Simulation summary

formula  symmetry  system  method  remark  computed bandgap [eV]  lab value
iridium molybdenum oxide IrMoO₅  Amm2  at a pressure of 6 GPa  r2SCAN  -  0.00  -
In₃Ga₄P₃Sb₄  R3m  at a pressure of 4 GPa  HSE06  doubtful: the run may have ended in a false, metastable or unconverged electronic or spin state  0.00  -
Cd5OSe4  I-4m2  -  HSE06  -  1.25  -
C8H26Al2N4  P-1  at 1.5 GPa  DSH  -  6.97  -
Na₂H₁₁PO₈  Pmn2₁  -1.5% uniaxial deformation along [100]  CAM-B3LYP  -  10.38  -
HfNbS₃Te  P3m1  -1.5% uniaxial deformation along [11̄00]  revTPSS  -  0.00  -
intermetallic Sn₃CuPd₂  R3̄c  -  WC  -  0.00  -
intermetallic Y₄PtGa₃  Imm2  at a pressure of 1 GPa  HSE06  -  0.00  -
C₆H₈O₂  C2/c  at a pressure of 8 GPa  B3LYP  -  3.36  -
Ga₅Al₃Sb₆As₂  Cm  -  HSE06  -  1.17  -
C₁₀H₁₀Cl₆IN₂P  C2/m  -  rVV10  -  1.48  -
intermetallic W₃Ag₂Ni  P4/mmm  at the lattice parameters of W₃Ir₂Ni  MS-B86bl  -  0.00  -
SbTe₃  Cmcm  -  HSE06  -  0.00  -
rubidium lithium lead fluoride RbLiPbF₆  P312  at the lattice parameters of RbLiGeF₆  r2SCANh  -  5.56  -
CdHg₂S₂Se  Cmc2₁  at a pressure of 4.5 GPa  r2SCAN  -  0.37  -
La2Sn2O7  Fd-3m  +1.5% uniaxial strain along [110]  GW (G0W0 from r2SCAN)  -  4.54  unstrained La2Sn2O7 (cubic, Fd-3m): optical gap 3.93 eV (hydrothermal powder, 13 nm crystallites, from absorption edge, UV-vis diffuse reflectance)
CsAsS₃  Immm  -  M06-SX  -  3.00  -
intermetallic Fe₂Pt₃Pd₂  C2/m  uud spin arrangement  HSE06  -  0.00  -
Ge₂Ga₂S₅  P3̄m1  -3.6% (0001) biaxial strain  HSE06  -  0.00  -
TlMgSbBr₆  P3̄1m  -  r2SCAN0  -  2.93  -
intermetallic Hg₂Pt₂Ga  Immm  -  r2SCAN  -  0.00  -
beta-InSe  -  -2% (0001) biaxial strain  PBEsol0  -  2.08  unstrained InSe (P63/mmc): band gap 1.27 eV (300 K, optical absorption)
uranium nickel silicide UNi₂Si₂  P4/nmm  -  HSE06  not the ground state  0.00  UNi2Si2 (ThCr2Si2 type, I4/mmm): band gap 0 eV (a metal, no gap)
GeSeTe  Immm  at a pressure of 4.5 GPa  HISS  -  0.00  -